{"compound": "Ba2ZrTiO6", "space_group": "P4/mmm", "system": "started as P4/mmm", "method": "r²SCAN", "remark": "doubtful: it includes the strain energy of another functional's geometry", "energy of formation [eV per atom]": -3.51}
{"compound": "Hf5C4N", "space_group": "R-3m", "system": "+3.6% biaxial strain in the (0001) plane", "method": "r²SCAN", "strain normal to the (0001) plane [%]": -1.690}
{"compound": "B2 PdAl", "space_group": "Pm-3m", "method": "r²SCAN", "lattice constant a [Å]": 3.052, "density [g/cm³]": 7.793, "mean distance to the nearest neighbour [Å]": 2.643, "observed": "a = 3.043 Å (CsCl type, high-temperature modification, X-ray diffraction), density = 7.812 g/cm³ (cubic, phase stable above 1128 K, X-ray)"}
{"compound": "stephanite (Ag5SbS4)", "system": "+1% biaxial strain in the (010) plane", "method": "PET-OMAD-S (machine-learned potential)", "volume [Å³ per atom]": 20.1, "observed": "unstrained Ag5SbS4 (Cmc21): volume = 20.80 Å³/atom (diffraction)"}
{"compound": "In3Ga4AlSb8", "space_group": "Pm", "method": "PBE", "energy of formation [eV per atom]": -0.14}
{"compound": "NaLiTe2", "space_group": "P6_3/mmc", "method": "SevenNet-l3i5 (machine-learned potential)", "remark": "without LO-TO splitting", "top optical phonon [cm⁻¹]": 161}
{"compound": "HgCd3S3Se", "space_group": "P3m1", "method": "PET-OMat-S (machine-learned potential)", "bulk modulus [GPa]": 50}
{"compound": "zinc-blende scandium nitride", "space_group": "F-43m", "system": "at 4.5 GPa", "method": "PBE", "lattice constant a [Å]": 4.838, "density [g/cm³]": 3.459, "mean distance to the nearest neighbour [Å]": 2.095, "mean distance from the Sc site to its 4 nearest neighbours [Å]": 2.095, "observed": "ScN (cubic, Fm-3m) at ambient pressure: density = 4.21 g/cm³ (theoretical density)"}